Cr2Nb2CN (P4mm, tetragonal), fluorine dopant on a nitrogen site, 1/4 substitution by DFT-PBEsol → lattice constant a 3.052 Å, lattice constant c 7.250 Å, mean distance from the doped site to its 6 nearest neighbours 2.282 Å, change in volume per atom 1.361 %
Ruddlesden–Popper Ti2Sr3O7 (I4/mmm, tetragonal), calcium dopant on a strontium site (12-fold site), 1/6 substitution by MACE-MPA-0+D3(BJ) (machine-learned potential) → substitution energy 0.35 eV
CuPt-ordered In2PAs, (11-20) facet, slab thickness = 10.6 Å by DFT-r2SCAN → electron affinity 4.04 eV
Pb2SSe (R-3m) by DFT-HSE06 → computed smallest direct gap 0.719 eV [lab value: PbS0.5Se0.5 (alloy, Fm-3m): band gap = 0.33 eV (300 K)]
rock-salt yttrium monobismuthide, (001) facet, slab thickness = 15.8 Å by DFT-PBE → work function 4.01 eV
Ge3Si2C (P3m1, trigonal), (11-20) facet, slab thickness = 7.4 Å by PBE+D3(BJ) (remark: doubtful: it includes the strain energy of another functional's geometry) → surface energy 1.08 J/m2
GaAl3P4 (P-43m, cubic) by DFT-PBEsol → lattice constant a 5.464 Å, density 2.796 g/cm³, mean distance to the nearest neighbour 2.365 Å, mean distance from Ga to its 4 nearest neighbours 2.365 Å
Al2V3TiC2 (P3m1, trigonal), (11-20) facet, slab thickness = 5.8 Å by PET-OMat-S (machine-learned potential) → surface energy 2.65 J/m2
diniobium pentoxide (Nb2O5) (Pmmn, orthorhombic), (010) facet, slab thickness = 12.9 Å by PBE0@PBE → electron affinity 3.55 eV [lab value: Nb2O5 (phase not stated): electron affinity = 4.25 eV]
RbCs3Cl4 (Pm-3m, cubic) by CHGNet 0.3.0 (machine-learned potential) → energy of mixing from CsCl and RbCl in the Fm-3m structure 5.798 meV/atom
MgCd4O5 (Cm) by DFT-PBEsol → mean distance from Cd to its 4 nearest neighbours 2.195 Å
R8 Ge (R-3), Mn substituting for Ge (site 1 of 2), under +2.4% of biaxial strain in the (0001) plane, 2.5% Mn by DFT (LDA) → density of states within about 0.4 eV of the Fermi level 0.236 states/eV per atom, spin polarisation near the Fermi level 5.04 %, net spin moment of the cell 3.482 μB, largest spin moment on one atom 3.902 μB
Co4GeSi3 (R3, rhombohedral) by DFT-PBE → lattice constant a 6.322 Å, lattice constant c 7.803 Å
Be3Cu (C2/m), neutral Be vacancy (site 1 of 3), 24-atom cell by PBE+D3(BJ) → density of states within about 0.4 eV of the Fermi level 0.165 states/eV per atom
Al3GaZn2O8 (R-3m, rhombohedral) by MACE-MPA-0+D3(BJ) (machine-learned potential) → elastic constant C44 78.41 GPa, Poisson's ratio (Hill average) 0.295, longitudinal speed of sound in a polycrystal 8.048 km/s, transverse speed of sound in a polycrystal 4.338 km/s, elastic Debye temperature 672.8 K
Al5Ga3As4Sb4 (P3m1, trigonal), neutral arsenic monovacancy (site 3 of 4), 48-atom simulation cell by DFT-PBEsol → mean outward shift of the defect site's first shell of neighbours -0.245 Å, largest shift of a host atom 0.576 Å
GaAl3O6 (R3) by DFT-PBEsol → computed band gap 4.47 eV [lab value: GaAl3O6 (alloy, R-3c): band gap = 7.88 eV (film, XPS energy-loss onset)]
ReMoS2Se2 (Cm, monoclinic) by DFT-r2SCAN → density of states within about 0.2 eV of the Fermi level 0.411 states/eV per atom
vanadium tribromide (VBr3), freestanding sheet by DFT-PBE → magnetic moment 0.50 μB/atom
GaInZn2Sc2O8 (Cm, monoclinic) by DFT-PBEsol → mean distance from In to its 6 nearest neighbours 2.229 Å, mean distance from Ga to its 6 nearest neighbours 2.095 Å
Y3ErNi4Sb4 (P-43m) by DFT-r2SCAN → largest spin moment on one atom 2.893 μB
Sc3P2 (P4/m, tetragonal) by MACE-MPA-0 (machine-learned potential) → formation energy -1.23 eV/atom
B2 RuTi (Pm-3m, cubic), neutral ruthenium monovacancy, 32-atom simulation cell by WC → density of states within about 0.4 eV of the Fermi level 0.389 states/eV per atom
Janus SnSSe, freestanding sheet, 1-layer by PBE0@PBE (remark: doubtful) → ionization potential 6.84 eV
Ni2PAsS2 (P21, monoclinic), (001) facet, slab thickness = 5.6 Å by DFT-PBE → mean distance to the nearest neighbour 2.235 Å, distance between the film's outermost nuclei 4.148 Å, shortest distance between two atoms 2.139 Å
orthorhombic nickel monosilicide (Pnma, orthorhombic), iron dopant on a nickel site, with 12.5% iron by DFT-PBE → density of states within about 0.4 eV of the Fermi level 0.312 states/eV per atom
MoWSi4 (C2/m, monoclinic) by DFT-PBEsol → formation energy -0.53 eV/atom
α-germanium(II) selenide, freestanding sheet, 2-layer-thick film by HSE06@PBE → computed smallest direct gap 1.411 eV [lab value: GeSe (Pnma): smallest direct gap = 1.52 eV (nanostructure, 4 layers, diffuse reflectance)]
Sr4AlGaTa2O12 (P4/m) by HSE06@PBE → computed band gap 4.86 eV
SnTiS4 (P-3m1, trigonal), bromine dopant on a sulfur site (next to 3 Ti), -1.2% biaxial strain in the (0001) plane, 1/16 doping by PBE+D3(BJ) (remark: doubtful) → net spin moment of the cell 0.111 μB, largest spin moment on one atom 0.026 μB
PtZnAs2 (R3m, rhombohedral) by DFT-PBE → density of states within about 0.2 eV of the Fermi level 0.533 states/eV per atom, mean Fermi velocity 5.668 10⁵ m/s
nickel disilicide (NiSi2) (P-3m1, trigonal), (0001) facet, slab thickness = 15.9 Å by revPBE → work function 5.29 eV [lab value: NiSi2 (Fm-3m): work function = 5.03 eV]